Simulation summary

AM05 predicts that cadmium at the magnesium position in cubic MgCuSn [F-43m, no. 216] (substituted fraction x = 1/8) has an average DOS within approximately ±0.4 eV of the Fermi level of 0.319 states/eV per atom.

GGA-PBE predicts that a neutral indium antisite on the yttrium site (site 1 of 2) in triclinic Y₂InGaAl₂N₆ [P1, no. 1] (36-site supercell, all Δμ = 0 relative to the elemental phases) has a defect formation enthalpy ΔH_f of 3.09 eV.

PET-MAD-S 1.6+D3(BJ) (machine-learned potential) gives the (101) surface of bct C [I4/mmm] (10.8 Å film, hydrogen-capped) an excess energy per unit surface area vs. the bulk and free H₂ molecules of -0.398 J m-2.

vdW-DF-cx gives the (100) surface of CoAuSi2 [Pmn21] (7.0 Å film) (remark: doubtful: it includes the strain energy of another functional's geometry) a surface energy σ of 1.80 J m-2.

PET-OMat-S (machine-learned potential) predicts that a (10-10) slab of trigonal CoNi₂Si₆ [P-3m1, no. 164] (9.9 Å thick layer) has a surface energy σ of 1.47 J m-2.

GGA-PBE gives a neutral germanium antisite on the carbon site (site 1 of 2) in trigonal Si₆GeC₅ [P31m, no. 157] (36-site supercell, all Δμ = 0 relative to the elemental phases) a defect formation enthalpy ΔH_f of 3.78 eV.

GGA-PBE gives a (100) slab of tetragonal GeSc₂Te₄ [I-4m2, no. 119] (5.9 Å thick layer) an electron affinity χ of 4.20 eV.

optB88-vdW gives a nanosheet of hexagonal In₂SeS [P6₃mc, no. 186] (2 ML) (remark: doubtful) a valence band maximum below the vacuum level of 6.33 eV.

GGA-PBEsol predicts that TiGeSi [Fdd2] has a cell parameter a of 4.876 Å, a cell length b of 8.616 Å, a c-axis lattice parameter of 8.356 Å, a density ρ of 5.622 g/cc, an average nearest-neighbor distance of 2.568 Å and a min. internuclear distance of 2.568 Å.

GGA-PBEsol gives neutral boron in an interstitial position in C54 TiSi₂ (calculated in a cell of 36 atoms) an average DOS within approximately ±0.4 eV of the Fermi level of 0.310 states/eV per atom.

Experimentally, SnO2 (P42/mnm) has a volume of 11.91 Å³/atom (diffraction). LDA predicts that trigonal SnO₂ [P3₂21, no. 154] has a volume of 14.7 Å³ per atom.

rev-vdW-DF2 gives orthorhombic Sn₂AsBr [Pmn2₁, no. 31] a volume of 29.4 Å³ per atom.

GGA-PBE predicts that the (001) surface of IrPt2 [Immm] (16.7 Å film) has an average nearest-neighbor distance of 2.714 Å, a film thickness measured between the outermost atomic centers of 15.01 Å and a min. internuclear distance of 2.681 Å.

GGA-PBE gives a (11-20) slab of trigonal CoPtCu [P3m1, no. 156] (6.6 Å thick layer) an average DOS within approximately ±0.2 eV of the Fermi level of 1.038 states/eV per atom, a spin polarisation of the electronic states near the Fermi level of -55.71 % and a maximum local spin moment of 1.922 μ_B.

revPBE gives a neutral titanium antisite on the bismuth site (site 2 of 2) in rhombohedral MgBi₂TiO₆ [R3, no. 146] (calculated in a cell of 30 atoms) a net spin magnetic moment per cell of 1 μ_B and a maximum local spin moment of 0.367 μ_B.

PET-OMAD-S+D3(BJ) (machine-learned potential) gives monoclinic Bi₂InSbTe₆ [Pm, no. 6] a frequency of the lowest Γ-point optical mode (negative values denote imaginary frequencies) of 41.88 cm⁻¹.

PET-OMAD-S (machine-learned potential) gives monoclinic Cd₄ZnS₅ [Cm, no. 8] a bulk modulus B of 62 GPa.

revPBE predicts that a (010) slab of orthorhombic ZrNb₂ [Fmmm, no. 69] (9.9 Å thick layer) (remark: doubtful: it includes the strain energy of another functional's geometry) has a surface energy σ of 1.76 J m-2.

GGA-PBE predicts that a (001) slab of monoclinic Pd₂Ni₃ [C2/m, no. 12] (5.5 Å thick layer) has an average DOS within approximately ±0.2 eV of the Fermi level of 1.398 states/eV per atom, a spin polarisation of the electronic states near the Fermi level of -73.96 % and a maximum local spin moment of 0.875 μ_B.

GGA-PBE gives a (11-20) slab of rhombohedral Hg₄ZnS₅ [R3m, no. 160] (4.2 Å thick layer) a calculated lowest direct band-gap energy E_dir of 1.411 eV.

MACE-MPA-0 (machine-learned potential) predicts that tetragonal In₄AsP₂Sb [I-42m, no. 121] has a volume of 29.5 Å³ per atom.

GGA-PBE gives WVGe4 [F222] an average DOS within approximately ±0.4 eV of the Fermi level of 0.489 states/eV per atom, a spin polarisation of the electronic states near the Fermi level of -2.17 % and a maximum local spin moment of 0.550 μ_B.

Experiment gives Y2O3 (cubic, Ia-3) a mean surface energy of 1.66 J/m² (surface enthalpy). GGA-PBEsol gives the (11-20) surface of A-type Y2O3 [P-3m1] (7.3 Å film) a surface energy σ of 1.51 J m-2.

GGA-PBE predicts that a neutral phosphorus vacancy (next to 1 Cu and 3 Si) in trigonal CuSi₂P₃ [P3m1, no. 156] (calculated in a cell of 24 atoms) has a mean outward displacement of first-shell atoms from the defect site of -0.188 Å and a max. displacement of host atoms of 0.399 Å.

In the lab, Cd2SnO4 (Pbam) shows a = 5.546, b = 9.888, c = 3.193 Å (diffraction, on the paper's own axes). r²SCAN predicts that orthorhombic Cd₂SnO₄ [Pbam, no. 55] has a cell parameter a of 5.606 Å, a cell length b of 9.967 Å and a c-axis lattice parameter of 3.209 Å.

Experimentally, TaC (Fm-3m) has a volume of 11.04 Å³/atom (diffraction). PET-OMat-S (machine-learned potential) predicts that B1 TaC has a volume of 11.2 Å³ per atom.

LAK predicts that trigonal CaMgTe₂ [P3m1, no. 156] (remark: doubtful: it includes the strain energy of another functional's geometry) has a ΔE_f of -1.21 eV per atom.

WC gives a (100) slab of orthorhombic Si₂CGe [Pmn2₁, no. 31] (6.9 Å thick layer) an electron affinity χ of 4.46 eV.

PW91 gives Ga substituting for Si in SiGe [Cmc21] (under +2.4% of biaxial strain in the (10-10) plane, 25% Ga) a calculated HOMO-LUMO gap of 0.000 eV.

GGA-PBE predicts that a (100) slab of orthorhombic La₂Cu₂Cd [Cmmm, no. 65] (6.5 Å thick layer) has an average nearest-neighbor distance of 2.800 Å, a film thickness measured between the outermost atomic centers of 4.236 Å and a min. internuclear distance of 2.600 Å.

GGA-PBEsol predicts that a (11-20) slab of rhombohedral In₂GaAl₂As₅ [R3m, no. 160] (4.1 Å thick layer) has an average nearest-neighbor distance of 2.445 Å, a film thickness measured between the outermost atomic centers of 2.836 Å and a min. internuclear distance of 2.395 Å.

optB88-vdW gives the (11-20) surface of WC-type NbN [P-6m2] (10.2 Å film) (remark: doubtful: it includes the strain energy of another functional's geometry) a surface energy σ of 3.24 J m-2.